tetragonal Pd₂CaGeSi (space group P4/nmm) by MS1 -> calculated bandgap 0.0 eV
GeAs2Te4 (space group R-3m), -1% uniaxial strain along [11-20] by LDA (remark: doubtful: the gap is so narrow that the bands may be crossed or inverted) -> calculated bandgap 0.1 eV
monoclinic Hf₂Ag₄Se₅S (space group Pm) by HSEsol -> calculated bandgap 1.5 eV
ScAg2SbS4 (space group P2/m) by PBE0 -> calculated bandgap 1.6 eV
rhombohedral Tl₂BaSe₂O₈ (space group R-3m) by DD-r2SCANH -> calculated bandgap 6.9 eV
monoclinic Nb₂Ta₂CN₃ (space group Cm), under uniaxial strain of -3% in the [100] direction by HSE06 -> calculated bandgap 0.0 eV
monoclinic C₆H₄N₂Se (space group P2₁/c), 6 GPa by rev-vdW-DF2 -> calculated bandgap 2.7 eV
orthorhombic InS (space group Pnnm) by HSE06 -> calculated bandgap 1.6 eV; vs measured: band gap = 1.9 eV (single crystal, 300 K, optical measurements)
monoclinic Bi₂Sr₂O₇ (space group C2/m) by sX-LDA -> calculated bandgap 2.8 eV
orthorhombic ordered MgSb₀.₅As₁.₅ (space group Cmc2₁) by HSE06 -> calculated bandgap 1.2 eV
monoclinic BiAg₂SbO₄ (space group C2) by GW (G₀W₀@HSE06) -> calculated bandgap 2.3 eV
2H-CuScO₂ (space group P6₃/mmc) by CAM-B3LYP -> calculated bandgap 6.9 eV; vs measured: CuScO2 (phase not stated): optical gap = 3.3 eV